Formula; Symmetry; Method; Remark; Formation energy [eV per atom]; experimental value
cubic KNbO3; -; DFT-PBEsol; -; -2.59; KNbO3 (orthorhombic perovskite, Amm2): formation enthalpy = -1336 kJ/mol (powder, 298 K, oxide melt solution calorimetry with thermochemical cycle)
HfTi2N3; P-3m1; SevenNet-l3i5 (machine-learned potential); -; -1.76; -
orthorhombic Ge7SnS4Se4; Cmmm, No. 65; DFT-PBEsol; -; -0.27; -
cubic ScHfIr4; F-43m, No. 216; PET-OMat-S (machine-learned potential); -; -0.71; -
Au5HBr4; I4/mmm; DFT (r2SCAN); doubtful: it includes the strain energy of another functional's geometry; -0.04; -
trigonal HfMoS3Te; P3m1, No. 156; r2SCAN+rVV10; -; -0.99; -
orthorhombic AgAlSeS; I2_12_12_1, No. 24; DFT-PBEsol; -; -0.66; -
orthorhombic IrNiGe2; Pmn2_1, No. 31; PET-OMat-S (machine-learned potential); -; -0.32; -
orthorhombic AuInSn; Amm2, No. 38; DFT (LDA); doubtful: it includes the strain energy of another functional's geometry; -0.22; -
monoclinic Co5Pd3; Pm, No. 6; DFT (r2SCAN); doubtful: it includes the strain energy of another functional's geometry; 0.05; -
tetragonal Cs2Sn2Cl3Br3; P4mm, No. 99; DFT (LDA); doubtful: it includes the strain energy of another functional's geometry; -1.53; -
ZnO; P4/nmm; rev-vdW-DF2; -; -1.15; ZnO (P63mc): formation enthalpy = -348 kJ/mol (298 K)